PET-OMat-S (machine-learned potential) gives ordered PbS0.2Se0.8 (I4/m, tetragonal) an average volume per atom of 29.4 A^3/atom.

DFT (LDA) gives Cu6PtCo (P-6m2, hexagonal) an average volume per atom of 11.5 A^3/atom.

DFT-PBEsol gives Sc3AsSeS (Imm2, orthorhombic) (-1% biaxial strain parallel to (001)) an average volume per atom of 18.6 A^3/atom.

Experimentally, SrF2 (Fm-3m) at ambient pressure has a volume of 15.54 Å³/atom (diffraction). DFT-r2SCAN predicts that Ni2In-type strontium fluoride (under 12 GPa pressure) has an average volume per atom of 12.4 A^3/atom.

PET-OMat-S (machine-learned potential) gives ZrAl3-type Pd3In (I4/mmm) (+0.5% biaxial strain in the (001) plane) an average volume per atom of 16.5 A^3/atom.

DFT-HSE06 gives NaKFrP (P-3m1, trigonal) an average volume per atom of 39.9 A^3/atom.

DFT-PBEsol gives Ga2Ni2LaMg (P-3m1, trigonal) (+0.8% biaxial strain parallel to (0001)) an average volume per atom of 17.7 A^3/atom.

DFT-r2SCAN predicts that Ba4BiO6 (R-3c) (-2.4% biaxial strain in the (10-10) plane) has an average volume per atom of 18.6 A^3/atom.

DFT-r2SCAN gives Al2FeLa3O9 (Cmmm, orthorhombic) (under uniaxial strain of +0.8% in the [010] direction) an average volume per atom of 11.3 A^3/atom.

SevenNet-l3i5 (machine-learned potential) gives ZrHfCu (P4/nmm) an average volume per atom of 19.1 A^3/atom.

DFT-PBEsol gives PdCu5P (P4/mmm) an average volume per atom of 12.8 A^3/atom.

DFT-PBEsol predicts that In2Se (Pn-3m) has an average volume per atom of 47.8 A^3/atom.

As measured, C6H10O3 (P32) has a volume of 8.81 Å³/atom (180 K, diffraction). PET-OMat-S+D3(BJ) (machine-learned potential) predicts that C6H10O3 (P32, trigonal) has an average volume per atom of 8.4 A^3/atom.

DFT-r2SCAN gives V3In (P63/mmc) an average volume per atom of 15.5 A^3/atom.

DFT-HSE06 gives Sn3Cu7Ni2 (Imm2, orthorhombic) an average volume per atom of 13.9 A^3/atom.

Experimentally, Ga2Se2Te (I41md) has a volume of 28.26 Å³/atom (diffraction). DFT-HSE06 gives Ga2Se2Te (I41md, tetragonal) an average volume per atom of 29.4 A^3/atom.